DFT results

We ran r²SCAN on tetragonal Nb2CN [P4/nmm, No. 129] (uniaxial strain ε = -1.6% along [001]) and found that its calculated band gap is 0.00 eV. When AlAs (aluminum arsenide) (uniaxial strain ε = -1% along [111]) is calculated with GW (G0W0@PBE), the calculated band gap is 2.01 eV. Experimentally, unstrained AlAs (zincblende, F-43m) has a band gap of 2.15 eV (300 K, indirect). When Ge2Bi2Te5 [Cm] (-1.6% biaxial strain in the (001) plane) is calculated with HSE06@PBE (remark: doubtful: the k-points may have missed a band edge, or a crossing of bands), the calculated band gap is 0.45 eV. When rutile magnesium fluoride [P42/mnm, No. 136] is calculated with PBEsol+D3(BJ)-ATM, the calculated band gap is 6.99 eV. In the lab, MgF2 (P42/mnm) shows a band gap of 12.2 eV. When monoclinic InAl3O6 [Cm, No. 8] is calculated with HSE06@PBE, the calculated band gap is 4.25 eV. We ran GGA-PBEsol on rhombohedral Ag2Br3 [R-3c, No. 167] and found that its calculated band gap is 0.00 eV. We ran HSE06@PBE on GaAlN2 [P3m1] (+2.4% biaxial strain in the (0001) plane) and found that its calculated band gap is 3.60 eV. When CsPbF3 [Amm2] is calculated with GGA-PBE, the calculated band gap is 3.03 eV. When trigonal ZrSSe [P3m1, No. 156] is calculated with LDA, the calculated band gap is 0.50 eV. In experiments on ZrSSe (alloy, P-3m1), the band gap is 1.32 eV (optical absorption). We ran HSE06@PBE on a sheet of GeS (+1.6% uniaxial strain in its plane, at right angles to a shortest lattice vector) and found that its calculated band gap is 1.86 eV. We ran GGA-PBEsol on tetragonal BaSn2PAs [P4mm, No. 99] (under 3 GPa pressure) and found that its calculated band gap is 0.00 eV. We ran r²SCAN on monoclinic GeSi3 [P2/m, No. 10] (-2.4% biaxial strain parallel to (100), zero out-of-plane strain) and found that its calculated band gap is 0.39 eV. When monoclinic Mg3Cd4SeTe6 [Cm, No. 8] ((001) in-plane biaxial strain of -1%) is calculated with HSE06@PBE, the calculated band gap is 2.01 eV. We ran GGA-PBE on tetragonal La2ScAlO6 [I4/m, No. 87] (+3% biaxial strain parallel to (001), zero out-of-plane strain) and found that its calculated band gap is 3.67 eV. We ran GW (G0W0@PBE) on Zn2SSe [P-4m2] and found that its calculated band gap is 2.29 eV. When tetragonal Y2Zr2O5Se2 [I4/mmm, No. 139] (under 4 GPa pressure) is calculated with mBJ, the calculated band gap is 2.28 eV.